Simulation summary

ilmenite CdSnO3 [R-3]
functional: DFT-PBE
calculated band gap: 1.18 eV
measured: band gap 3.07 eV (ilmenite)

NiCuAl₃ (112̄0) [No. 156], 8.1 Å thick film
functional: PET-OMat-S (machine-learned potential)
surface formation energy: 1.40 J/m^2

Hf₂Nb₄B₅ [No. 5]
functional: DFT-PBE
average nearest-neighbor distance around B (CN = 6): 2.321 Å

MoPt2-type VNi₂
functional: DFT (LDA)
V/N: 10.7 Å^3/atom
measured: volume 11.57 Å³/atom (diffraction)

CdHg₂Te₃ [No. 156], neutral Te vacancy (next to 1 Cd and 3 Hg), pure-element reservoirs, 24-atom supercell
functional: revPBE
remark: doubtful: it includes the strain energy of another functional's geometry
formation energy E_f: 2.11 eV

MnFe (101) [No. 123], 9.9 Å thick film
functional: WC
remark: doubtful
near-Fermi-level density of states (DOS, window half-width ≈ 0.2 eV): 1.670 states/eV per atom

NbMoN₂ (112̄0) [No. 187], 8.8 Å thick film
functional: DFT-PBE
remark: doubtful: it includes the strain energy of another functional's geometry
surface formation energy: 1.58 J/m^2

tin monosulfide (SnS) [No. 62], (010) face, 4.0 Å thick film
functional: DFT-PBEsol
electron affinity χ: 3.97 eV
measured: SnS (Pnma): electron affinity 3.65 eV (single crystal, 300 K, XPS and IPES)

Ti2SiGe3 [C2], (100) surface, 8.7 Å film
functional: DFT-PBE
avg. NN distance r_NN: 2.577 Å
geometric slab thickness excluding atomic radii: 7.016 Å
separation of the closest pair of atoms: 2.540 Å

MnVO4 [P21/c], (001) surface, 7.3 Å film
functional: DFT-PBE
avg. NN distance r_NN: 1.799 Å
geometric slab thickness excluding atomic radii: 6.788 Å
separation of the closest pair of atoms: 1.711 Å

PtPdZn₂ (001) [No. 63], 4.0 Å thick film
functional: LDA+SOC
remark: doubtful
near-Fermi-level density of states (DOS, window half-width ≈ 0.2 eV): 0.359 states/eV per atom

V₂CSi [No. 166]
functional: DFT-PBEsol
V/N: 11.3 Å^3/atom

iron (Fe) [No. 225], (111) face, 11.8 Å thick film
functional: DFT (LDA)
remark: doubtful
vacuum work function: 5.29 eV
measured: Fe (bcc, Im-3m): work function 4.81 eV (single crystal, (111) face, photoemission)

ordered Ge₀.₅Sn₀.₂₅Si₀.₂₅O₂ [No. 71], neutral O vacancy (next to 1 Ge, 1 Si and 1 Sn), pure-element reservoirs, 36-atom supercell
functional: PBE+D3
remark: doubtful: it includes the strain energy of another functional's geometry
formation energy E_f: 3.93 eV

2H epsilon-gallium selenide
functional: MACE-MPA-0+D3(BJ) (machine-learned potential)
V/N: 24.6 Å^3/atom
measured: volume 24.14 Å³/atom (diffraction)

ordered Sn₀.₂₅Ge₀.₃₇₅Si₀.₃₇₅ [No. 1]
functional: DFT-PBEsol
lattice parameter along the a axis: 4.103 Å
b-axis length: 7.110 Å
lattice constant c: 13.57 Å

Ru₂CoNi₃Al₆ [No. 65]
functional: DFT-PBE
E_f: -0.66 eV/atom

BaSr3Ag8As8 [I4/mmm]
functional: DFT-r2SCAN
remark: doubtful: it includes the strain energy of another functional's geometry
E_f: -0.54 eV/atom

lithium magnesium nitride (LiMgN) [No. 131], (101) face, 8.6 Å thick film
functional: HSE06@PBE
IP: 4.04 eV

ordered Sn₀.₂₅Ge₀.₇₅S₁.₂₅Se₀.₇₅ [No. 8]
functional: DFT-PBEsol
average nearest-neighbor distance around Sn (CN = 6): 2.583 Å
average nearest-neighbor distance around Ge (CN = 6): 2.483 Å

Pb2SSe [R-3m], (11-20) surface, 8.5 Å film
functional: WC
remark: doubtful: it includes the strain energy of another functional's geometry
surface formation energy: 0.45 J/m^2

Sc3AlN4 [R-3m], neutral Sc vacancy (site 1 of 2), 32-atom cell
functional: PW91
remark: doubtful: the moment doesn't fit the electron count, so bands are partly filled on this k-mesh
net spin magnetisation per cell: 1.152 μ_B
highest spin moment of any atom: 0.180 μ_B

ordered Co₂Hf₀.₅Zr₀.₅Si₂ [No. 65]
functional: DFT-PBEsol
V/N: 13.1 Å^3/atom

GeSb₂Se₄ [No. 160]
functional: optB88-vdW
V/N: 27.5 Å^3/atom